[DFT (PBEsol)] hexagonal Mo₃GaC₂ [P6₃/mmc]: volume = 12.1 Å³ per atom
[BEEF-vdW] chalcopyrite AgAlS₂ [I4̄2d], (100)-plane biaxial strain: +2%: volume = 22.4 Å³ per atom; vs experimental value: unstrained AgAlS2 (I-42d): volume = 20.80 Å³/atom (diffraction)
[CHGNet 0.3.0 (machine-learned potential)] rhombohedral Mn₂MoN [R3m], (112̄0)-plane biaxial strain: -2%: volume = 11.0 Å³ per atom
[rVV10] triclinic CH₇F₅N₆O₂S [P1̄], pressurized to 2 GPa: volume = 8.8 Å³ per atom; vs experimental value: CH7F5N6O2S (P-1) at ambient pressure: volume = 10.11 Å³/atom (293 K, diffraction)
[hybrid DFT (HSE06)] tetragonal LiInGeS₄ [I4̄]: volume = 24.1 Å³ per atom
[GFN1-xTB (tight binding)] cubic Rh₇Ag [Fm3̄m], (001)-plane biaxial strain: +2.4%: volume = 15.1 Å³ per atom
[PET-MAD-S 1.6+D3(BJ) (machine-learned potential)] rhombohedral Sb₂S₂Se [R3̄m]: volume = 25.1 Å³ per atom
[SevenNet-l3i5 (machine-learned potential)] tetragonal RbKSc₂As₂O [I4mm]: volume = 24.2 Å³ per atom
[SevenNet-l3i5 (machine-learned potential)] CuSnSb [P3m1] (remark: doubtful: it relaxed to a cell whose proportions differ from the given one's by over 8%): volume = 25.0 Å³ per atom
[PET-MAD-S 1.6 (machine-learned potential)] orthorhombic RuIr₃O₈ [Immm], (100)-plane biaxial strain: -3%: volume = 10.1 Å³ per atom
[DFT (r2SCAN)] trigonal NiTi [P3̄], (0001)-plane biaxial strain: +2%: volume = 13.5 Å³ per atom; vs experimental value: unstrained NiTi (P-3): volume = 13.66 Å³/atom (diffraction)
[DFT (PBEsol)] monoclinic CsCdSbP₂ [C2/m]: volume = 29.5 Å³ per atom
[PET-OMAD-S (machine-learned potential)] monoclinic Ru₇Al₃ [C2/m]: volume = 13.4 Å³ per atom
[hybrid DFT (HSE06)] cubic ErAuZn₄ [F4̄3m] (remark: doubtful): volume = 17.4 Å³ per atom
[r²SCAN+D3(BJ)] orthorhombic CF₃I [Cmce]: volume = 20.5 Å³ per atom
[DFT (r2SCAN)] cubic CaSnF₆ [Fm3̄m]: volume = 18.8 Å³ per atom